Computed values

* BaNa2S2 (P-3m1): DD-r²SCANH calculated smallest direct gap 4.973 eV
* HPbSeBr (C2/m): r²SCAN+rVV10 calculated VBM–CBM gap 1.99 eV
* PdV5 (Cmmm), 3 GPa: r²SCAN average DOS within approximately ±0.2 eV of the Fermi level 0.840 states/eV per atom
* ordered Mg0.5Zn0.5O (R-3m): GGA-PBEsol (remark: without LO-TO splitting) maximum zone-center phonon frequency (no LO-TO splitting) 533 cm-1
* AlZr2Sc (P4/mmm): r²SCAN ρ(300 K) 55.7 uOhm cm
* C40 vanadium disilicide, +2% equibiaxial strain in (11-20): WC average DOS within approximately ±0.2 eV of the Fermi level 0.611 states/eV per atom
* potassium sulfate (I4/mmm): HSE calculated VBM–CBM gap 1.67 eV
* PtRuP (F-43m): r²SCAN+SOC formation energy per atom -0.52 eV atom⁻¹
* Ti3Sn (Pm-3m), -0.5% uniaxial strain along [111]: r²SCAN average DOS within approximately ±0.2 eV of the Fermi level 1.214 states/eV per atom, E(ε) − E(0) 0.328 meV atom⁻¹, uniaxial stress σ (positive in tension) -1.177 GPa
* Mn2RhIn (F-43m): AM05 (remark: not the ground state) formation energy per atom 0.06 eV atom⁻¹
* Al4In2As3PSb2 (C2): HSE calculated VBM–CBM gap 1.19 eV
* yttrium niobate (F-43m): SevenNet-0+D3(BJ) (machine-learned potential) volume per atom 33.1 A^3/atom [experiment: YNbO4 (C2/c): volume = 12.22 Å³/atom (diffraction)]
* AlBN2 (P3m1): HSE06+BSE index of refraction at 589 nm (excitons included) 2.284
* YNiSb (F-43m), -3.6% biaxial strain in the (001) plane: GGA-PBEsol E(ε) − E(0) 43.38 meV atom⁻¹, direction-averaged in-plane stress σip (positive for tension) -9.951 GPa
* Ag2Rh3Sb (P-3m1), -2.4% equibiaxial strain in (0001): PET-OMAD-S (machine-learned potential) (remark: without LO-TO splitting) maximum zone-center phonon frequency (no LO-TO splitting) 242 cm-1
* Sn8Au2NiCo (I4/mmm): MACE-MPA-0 (machine-learned potential) transverse elastic wave velocity in the polycrystal 1.500 km s⁻¹, Debye temperature from elastic wave velocities 176.4 K